We ran GGA-PBE on Nb2WCN2 [P3m1] and found that its E_f is -0.8 eV atom⁻¹.
As measured, unstrained K2CaC2O6 (bütschliite, R-3m) has a density of 2.61 g/cm³ (X-ray density). As measured, unstrained K2CaC2O6 (R-3m) has a = 5.387, c = 18.16 Å (diffraction). When buetschliite (K2CaC2O6) (-1% biaxial strain parallel to (0001)) is calculated with GGA-PBE, the a is 5.390 Å, the lattice parameter c is 18.77 Å, the mass per unit volume is 2.514 g/cm3, the mean NN distance is 1.675 Å, the shortest center-to-vertex distance in the Ca coordination polyhedron is 2.336 Å and the longest Ca–neighbour distance in the first coordination sphere is 2.336 Å.
As measured, PbF2 (Fm-3m) has a highest zone-centre phonon of 257 cm⁻¹ (300 K, Raman scattering). When beta-PbF2 is calculated with PET-OMat-S (machine-learned potential) (remark: without LO-TO splitting), the maximum zone-center phonon frequency (no LO-TO splitting) is 237 1/cm.
We ran GGA-PBEsol on ordered Sn0.5Ge0.5O2 [Cmmm] and found that its E_f is -1.7 eV atom⁻¹.